Simulation summary

Task: estimate the DFT (PBE) result for Mn3Cu3ZnAl5 (P4mm).
Answer: density of states within about 0.4 eV of the Fermi level 0.439 states/eV per atom, spin polarisation near the Fermi level -18.40 % and largest spin moment on one atom 2.310 μB

Q: What does DFT-LDA give for berlinite (AlPO₄) (ε_[112̄0] = +3%, uniaxial)?
A: The electron effective mass is 0.51 m_e.

Task: estimate the DFT (r2SCAN) result for TiPtNi₂Si₄ (Pm) (pressurized to 10 GPa) (remark: doubtful: the average over energy may be far from the value at the Fermi level itself, and can even change the other way).
Answer: density of states within about 0.2 eV of the Fermi level 0.503 states/eV per atom

Task: estimate the DFT (PBEsol) result for Cu₄O₂SeS (P2) ((001) plane strained biaxially by -1.5%) (remark: doubtful).
Answer: longest distance from S to its first shell of neighbours 2.272 Å and strain normal to the (001) plane 1.229 %

Q: What does hybrid DFT (HSE06) give for B3 AlP ((110) plane strained biaxially by +2.4%)?
A: The computed smallest direct gap is 3.437 eV.
Experiment gives unstrained AlP (F-43m) a smallest direct gap of 3.62 eV (experimental value from Madelung's handbook).

Task: estimate the DFT (r2SCAN) result for Ir4Ni4Ge3Si5 (Pm).
Answer: volume 13.7 Å³/atom

Task: estimate the PBE+D3(BJ) result for WSe3 (P4/ncc) (-3% biaxial strain in the (001) plane, other dimensions held).
Answer: mean distance to the nearest neighbour 2.333 Å, shortest distance from W to its first shell of neighbours 2.247 Å and longest distance from W to its first shell of neighbours 2.419 Å

Task: estimate the SevenNet-0 (machine-learned potential) result for NaAg4P2 (R-3m).
Answer: bulk modulus 51 GPa

Task: estimate the DFT (PBE) result for Sc₅N₄P (R3̄m).
Answer: elastic constant C33 324.8 GPa and elastic constant C44 119.0 GPa

Task: estimate the B3LYP result for ScAlN₂ (P4/mmm) (+2% [100] uniaxial strain, lateral dimensions fixed).
Answer: computed band gap 2.25 eV

Q: What does DFT (r2SCAN) give for Ta₂W₂CN₃ (Imm2)?
A: The density of states within about 0.2 eV of the Fermi level is 0.247 states/eV per atom.

Q: What does PET-OMat-S (machine-learned potential) give for MgPt (Pm3̄m)?
A: The formation energy is -0.83 eV/atom.
In the lab, MgPt (P213) shows a formation enthalpy of -157 kJ/mol (give or take 0.022, at 298 K, by solution calorimetry).

Task: estimate the DFT (PBEsol) result for FeCoNi (P3m1).
Answer: lattice constant a 2.457 Å, lattice constant c 6.097 Å, density 9.036 g/cm³, mean distance to the nearest neighbour 2.457 Å, shortest distance from Co to its first shell of neighbours 2.457 Å and longest distance from Co to its first shell of neighbours 2.496 Å

Task: estimate the DFT (PBEsol) result for CSi4 (C2/m).
Answer: volume 15.6 Å³/atom

Task: estimate the DFT (r2SCAN) result for Cs₂AgInI₆ (Fm3̄m).
Answer: volume 42.2 Å³/atom

Task: estimate the DFT (PBE) result for Ga₄PAsSb₂ (Pm) (ε_[100] = +1.2%, uniaxial).
Answer: energy relative to the unstrained cell 0.716 meV/atom and uniaxial stress, positive in tension 0.790 GPa